DFT (PBE) predicts that L10 PtFe has a density of states within about 0.2 eV of the Fermi level of 0.671 states/eV per atom, a mean Fermi velocity of 5.010 10⁵ m/s, a spin polarisation near the Fermi level of -41.43 % and a largest spin moment on one atom of 2.938 μB. Experimentally, it has an ordered moment of 2.8 μB (for Fe, by neutron diffraction, on a bulk sample).
DFT (PBEsol) predicts that ZrTa<sub>2</sub>Nb<sub>3</sub>N<sub>6</sub> (space group #8) (-0.75% uniaxial strain along [001]) has a longest distance from Nb to its first shell of neighbours of 2.232 Å and a mean transverse strain of 0.191 %.
DFT-LDA predicts that BP (space group #42) has a volume of 16 Å³ per atom. Experiment gives BP (F-43m) a volume of 11.77 Å³/atom (diffraction).
vdW-DF-cx predicts that Ti<sub>2</sub>V<sub>3</sub>MoN<sub>6</sub> (space group #156) has a density of states within about 0.4 eV of the Fermi level of 0.666 states/eV per atom.
DFT (PBE) predicts that VW<sub>3</sub>Ge<sub>2</sub>Si<sub>6</sub> (space group #8) (+2% biaxial strain in the (100) plane, other dimensions held) has a density of states within about 0.4 eV of the Fermi level of 0.271 states/eV per atom.
non-SCC DFTB (tight binding) predicts that alpha-cristobalite SiO<sub>2</sub> has an energy relative to the C2/c structure of -5.04 meV/atom.
EAM (force field) gives CoAgCu (space group #156) a bulk modulus of 134 GPa.
DFT-LDA predicts that CdMgSSe (space group #156) has a theoretical smallest direct gap of 1.162 eV.
PW91 predicts that CePd2Si2 (space group I4/mmm) has a net moment of 0.1 μB per atom.
HSE06@PBE predicts that WMo3S8 (space group Pmm2) has a theoretical smallest direct gap of 1.930 eV.
EAM (force field) predicts that Ni3CuAl4 (space group P4/mmm) (+1.5% uniaxial strain along [001]) has an energy relative to the unstrained cell of -0.123 meV/atom and a uniaxial stress, positive in tension of -0.240 GPa.
DFT (PBEsol) gives ZnSiN<sub>2</sub> (space group #160) (remark: doubtful) a mean electronic relative permittivity of 6.102.